Calculated properties

Formula & Space group & System & measured & Theory & Calculated E_gap [eV] \\
\hline
ordered Hf0.6Zr0.4N & Immm, #71 & (0 1 0)-oriented surface, 9.0 Å slab & - & DFT (r2SCAN) & 0.0 \\
Cd4SnSiO8 & P2/m, #10 & - & - & PBE+D3 & 0.6 \\
SbNbSe4 & P2/m, #10 & - & - & optB88-vdW & 0.0 \\
Y3AlN4 & R-3m, #166 & (11-20)-oriented surface, 6.7 Å slab & - & DFT (PBE) & 1.2 \\
ordered Ge0.5Si0.5O2 & Cmmm, #65 & (0 1 0)-oriented surface, 15.3 Å slab & - & DFT (PBEsol) & 2.3 \\
CdHgZn2S4 & P3m1, #156 & (11-20)-oriented surface, 4.0 Å slab & - & HSE06@PBE & 3.2 \\
Bi2BrCl5 & - & sheet & - & PBE+D3(BJ) & 3.4 \\
ilmenite-type LiNbO3 & R-3 & - & LiNbO3 (trigonal, R3c): band gap = 4.2 eV (single crystal) & PBE0 & 6.1 \\
CuAu-I ordered In0.5Ga0.5As & P-4m2, #115 & - & In0.5Ga0.5As (alloy, F-43m): band gap = 0.72 eV (polycrystal, 300 K, direct, n = 5e16 to 2.5e18 cm-3, photoconductivity) & PW91 & 0.0 \\
galena (PbS) & - & - & band gap = 0.4 eV (298 K) & DFT (r2SCAN) & 0.7 \\
PdTe2 & P-3m1 & (10-10) surface, 10.6 Å film & bulk PdTe2 (P-3m1): band gap = 0 eV (a metal, no gap) & DFT (PBE) & 0.0 \\
Pb3CdSn2Te6 & Cmmm, #65 & - & - & DFT (r2SCAN) & 0.0 \\